tetragonal Ir2VTa (No. 123) by GGA-PBEsol -> formation energy -0.55 eV/atom
Rh (Fm-3m), at 3 GPa by LAK -> volume 14.4 Å³/atom; vs experimental value: Rh (Fm-3m) at ambient pressure: volume = 13.75 Å³/atom (diffraction)
InBP2 (R3m) by LAK -> computed smallest direct gap 0.640 eV
Nb4CN3 (P-3m1), +1.5% uniaxial strain along [0001] by SevenNet-0 (machine-learned potential) -> energy relative to the unstrained cell 2.378 meV/atom, uniaxial stress, positive in tension 4.392 GPa
rhombohedral ZrSc2BaO6 (No. 155) by PBE+U+D3(BJ)-ATM -> mean electron effective mass 0.70 m_e
YP (Fm-3m) by LDA -> volume 21.4 Å³/atom; vs experimental value: volume = 22.69 Å³/atom (diffraction)
trigonal CrMo2NbN4 (No. 164) by WC -> density of states within about 0.2 eV of the Fermi level 0.429 states/eV per atom
tetragonal Ni10TbSi2 (No. 129) by GGA-PBE -> lattice constant a 8.166 Å, lattice constant c 4.667 Å; vs experimental value: a = 8.197, c = 4.667 Å (diffraction)
trigonal Au3RbO2 (No. 164) by GGA-PBE (remark: without LO-TO splitting) -> highest zone-center phonon frequency 526 cm-1
hexagonal Nb2Hf7 (No. 187) by GGA-PBEsol -> density of states within about 0.2 eV of the Fermi level 1.012 states/eV per atom
tetragonal AgTi2 (No. 139), +3% uniaxial strain along [110] by LDA -> density of states within about 0.2 eV of the Fermi level 0.663 states/eV per atom, mean Fermi velocity 3.493 10⁵ m/s, energy relative to the unstrained cell 3.034 meV/atom, uniaxial stress, positive in tension 2.171 GPa
hexagonal close-packed Li by GGA-PBE (remark: doubtful) -> lowest optical phonon at the zone centre (negative if imaginary) 96.65 cm⁻¹
In3O4Br (P4/mmm), at 16 GPa by PBE+D3(BJ) -> computed band gap 0.00 eV
monoclinic Ir2Pt2SiGe3 (No. 6) by PET-OMat-S (machine-learned potential) -> volume 16.1 Å³/atom
tetragonal LiSb (No. 123) by LDA -> computed band gap 0.00 eV
monoclinic Ta3Ge2Si4 (No. 5) by GGA-PBE -> shortest distance from Ta to its first shell of neighbours 2.624 Å, longest distance from Ta to its first shell of neighbours 3.304 Å
orthorhombic PbS (No. 63) by rev-vdW-DF2 -> computed smallest direct gap 1.072 eV; vs experimental value: PbS (rocksalt, Fm-3m): smallest direct gap = 0.41 eV (300 K, direct)
2H-SnS2 (P-3m1), -1.6% biaxial strain in the (0001) plane by PBE+D3(BJ) -> volume 22.1 Å³/atom
monoclinic Pb6SSe3Te2 (No. 6), -3% uniaxial strain along [001] by GGA-PBEsol -> longest distance from Se to its first shell of neighbours 3.092 Å, mean transverse strain 1.076 %
WMo2ReS8 (P-6m2), +3% uniaxial strain along [11-20], other dimensions held by PW91 -> density of states within about 0.4 eV of the Fermi level 0.264 states/eV per atom
orthorhombic GeSiO4 (No. 65), +1% biaxial strain in the (001) plane by PBE0@PBE -> computed smallest direct gap 5.667 eV
rhombohedral Ga7Cu3Gd (No. 167) by PBE+U -> net magnetic moment 0.65 μB/atom
orthorhombic Al3B5N8 (No. 44), at 3 GPa by r²SCAN -> mean electron effective mass 0.84 m_e
monoclinic Lu4S5O (No. 8) by MACE-MPA-0+D3(BJ) (machine-learned potential) -> shear modulus (Hill average) 28.80 GPa, Young's modulus (Hill average) 77.30 GPa, Poisson's ratio (Hill average) 0.342, longitudinal speed of sound in a polycrystal 4.061 km/s, transverse speed of sound in a polycrystal 1.990 km/s, elastic Debye temperature 245.1 K
monoclinic AlGa3In2P6 (No. 8) by PET-OMAD-S (machine-learned potential) -> lowest optical phonon at the zone centre (negative if imaginary) -81.39 cm⁻¹
hexagonal PbZnNb4C2 (No. 187) by GGA-PBE -> formation energy -0.37 eV/atom
tetragonal VMnCuF6 (No. 102) by GGA-PBEsol -> density of states within about 0.4 eV of the Fermi level 0.529 states/eV per atom, spin polarisation near the Fermi level 92.76 %, largest spin moment on one atom 4.090 μB
trigonal PtCuAg (No. 156) by PET-OMat-S (machine-learned potential) -> bulk modulus 151 GPa
rhombohedral CaSrF4 (No. 166) by B3LYP -> computed smallest direct gap 9.586 eV
trigonal Al2Co9Ir (No. 164), at 2.5 GPa by GGA-PBEsol -> computed band gap 0.00 eV
orthorhombic Nb3HfN4 (No. 44) by GGA-PBEsol -> volume 10.6 Å³/atom
In2AlAsSb2 (P3m1), +1% biaxial strain in the (0001) plane by r²SCAN -> lattice constant a 4.488 Å, lattice constant c 10.83 Å, density 5.054 g/cm³, mean distance to the nearest neighbour 2.676 Å, shortest distance from Al to its first shell of neighbours 2.669 Å, longest distance from Al to its first shell of neighbours 2.720 Å